{"formula": "TaTiNb₂Cu₄", "sg": "P4mm, No. 99", "case": "at 8 GPa", "xc": "r2SCAN", "density of states within about 0.2 eV of the Fermi level [states/eV per atom]": 0.684}
{"formula": "Eu₃STe₂", "sg": "P3̄m1, No. 164", "xc": "r2SCAN", "calculated band gap [eV]": 0.00}
{"formula": "Mg₂ZrSnO₆", "sg": "P4/mmm, No. 123", "xc": "AM05", "volume [Å³ per atom]": 13.3}
{"formula": "BaEuSnS₄", "sg": "P2₁/c, No. 14", "xc": "PBE+U", "largest spin moment on one atom [μB]": 6.740}
{"formula": "Mo₃ReS₈", "sg": "Pmm2, No. 25", "case": "-4.5% biaxial (010) strain at constant perpendicular cell length", "xc": "optB86b-vdW", "remark": "doubtful: the average over energy may be far from the value at the Fermi level itself, and can even change the other way", "density of states within about 0.4 eV of the Fermi level [states/eV per atom]": 0.216}
{"formula": "RbCuMnS₂", "sg": "I4̄m2, No. 119", "case": "-1% isotropic strain within the (100) plane", "xc": "PBEsol", "volume [Å³ per atom]": 19.9}
{"formula": "ScVSe₂Te₂", "sg": "P6̄m2, No. 187", "case": "+1% isotropic strain within the (0001) plane", "xc": "LDA", "density of states within about 0.2 eV of the Fermi level [states/eV per atom]": 0.582, "spin polarisation near the Fermi level [%]": -26.81, "largest spin moment on one atom [μB]": 0.996}
{"formula": "Pb₂CdBr₆", "sg": "P3m1, No. 156", "xc": "rev-vdW-DF2", "shear modulus (Hill average) [GPa]": 6.90, "Young's modulus (Hill average) [GPa]": 18.16, "elastic constant C11 [GPa]": 30.94, "elastic constant C12 [GPa]": 16.03, "elastic constant C13 [GPa]": 10.44}
{"formula": "In₂AlSb₃", "sg": "P3m1, No. 156", "xc": "GW (G₀W₀@PBE)", "calculated smallest direct gap [eV]": 0.699}
{"formula": "Ta₂O₅", "sg": "Cm, No. 8", "case": "uniaxial [001] strain of +1.6%", "xc": "PBE", "calculated smallest direct gap [eV]": 3.097, "experimental value": "unstrained Ta2O5 (Amm2): band gap 4.0 eV (powder, diffuse reflectance)"}
{"formula": "Li2BiNbO6", "sg": "R3", "case": "-0.5% biaxial strain in the (0001) plane", "xc": "PBEsol", "volume [Å³ per atom]": 11.0}
{"formula": "ZrNbO₄", "sg": "P4̄m2, No. 115", "xc": "MACE-MPA-0 (machine-learned potential)", "lowest optical phonon at the zone centre (negative if imaginary) [cm⁻¹]": 39.43}
{"formula": "fluorite-type PtGa₂", "sg": "Fm3̄m, No. 225", "case": "in the PtAl₂ lattice", "xc": "PBEsol", "mean distance to the nearest neighbour [Å]": 2.557, "mean distance from the Ga site to its 4 nearest neighbours [Å]": 2.557}
{"formula": "Li4Zn2PbSn", "sg": "R-3m", "xc": "SevenNet-l3i5 (machine-learned potential)", "elastic constant C11 [GPa]": 58.94, "elastic constant C12 [GPa]": 23.95, "elastic constant C13 [GPa]": 15.40, "elastic constant C33 [GPa]": 65.44, "elastic constant C44 [GPa]": 7.98}
{"formula": "RbOH", "sg": "Cmcm, No. 63", "case": "-2% isotropic strain within the (001) plane", "xc": "PBE0@PBE", "calculated band gap [eV]": 5.46}
{"formula": "MgCd₅Se₅Te", "sg": "Cm, No. 8", "xc": "PET-MAD-S 1.6 (machine-learned potential)", "remark": "without LO-TO splitting", "highest zone-center phonon [cm⁻¹]": 284}